[MACE-MPA-0 (machine-learned potential)] ordered Al0.5Ga0.5N (P3m1, trigonal) (remark: without LO-TO splitting): top optical phonon = 698 cm⁻¹
[PET-OMat-S+D3(BJ) (machine-learned potential)] ordered Hg0.5Zn0.5S (P3m1, trigonal) (remark: without LO-TO splitting): top optical phonon = 335 cm⁻¹
[PBE+D3(BJ)] MoSSe (P-6m2), +2% biaxial strain in the (0001) plane, other dimensions held (remark: without LO-TO splitting): top optical phonon = 444 cm⁻¹ [experiment: MoSSe (Janus 2H-type monolayer, P3m1): highest zone-centre phonon = 441 cm⁻¹ (monolayer, 298 K, Raman)]
[r2SCAN meta-GGA] AsBaLi (P-6m2, hexagonal) (remark: doubtful; without LO-TO splitting): top optical phonon = 338 cm⁻¹
[SevenNet-0 (machine-learned potential)] zinc-blende AsGa (F-43m, cubic), +1.6% uniaxial strain along [110] (remark: without LO-TO splitting): top optical phonon = 216 cm⁻¹ [experiment: unstrained AsGa (F-43m): highest zone-centre phonon = 269.1 cm⁻¹ (polycrystal, 295 K, micro-Raman)]
[MACE-MPA-0 (machine-learned potential)] CCdO3 (R-3c, rhombohedral), on the lattice of MgCO3 (remark: without LO-TO splitting): top optical phonon = 1544 cm⁻¹
[rVV10] Pt3S4Se4Sn (P2/m, monoclinic) (remark: without LO-TO splitting): top optical phonon = 310 cm⁻¹
[MACE-MPA-0 (machine-learned potential)] Hf2KLaO6 (P4/mmm, tetragonal) (remark: without LO-TO splitting): top optical phonon = 769 cm⁻¹
[PBE+D3(BJ)] 3R-InSe, -3% uniaxial strain along [0001] (remark: without LO-TO splitting): top optical phonon = 222 cm⁻¹ [experiment: unstrained InSe (γ (3R), R3m): highest zone-centre phonon = 225 cm⁻¹ (single crystal, A1 nonpolar mode, Raman scattering)]
[PET-OMat-S (machine-learned potential)] GeHf5N8 (I-4, tetragonal) (remark: without LO-TO splitting): top optical phonon = 793 cm⁻¹
[r²SCAN+D3(BJ)] 1T-Se2Ti (remark: without LO-TO splitting): top optical phonon = 308 cm⁻¹
[DFT-LDA] GeSeSnTe (R3m, rhombohedral), +3% uniaxial strain along [0001], other dimensions held (remark: without LO-TO splitting): top optical phonon = 176 cm⁻¹
[DFT (PBE)] YbMg2Bi2 (P-3m1) (remark: without LO-TO splitting): top optical phonon = 217 cm⁻¹
[MACE-MPA-0 (machine-learned potential)] Bi2Ga2InP (I-4m2, tetragonal) (remark: doubtful: it relaxed to a cell whose proportions differ from the given one's by over 8%; without LO-TO splitting): top optical phonon = 284 cm⁻¹
[GFN1-xTB (tight binding)] TaW6 (Fmmm) (remark: without LO-TO splitting): top optical phonon = 256 cm⁻¹
[DFT (PBEsol)] As2Te3, 2D form, +0.8% biaxial strain in its plane (remark: without LO-TO splitting): top optical phonon = 209 cm⁻¹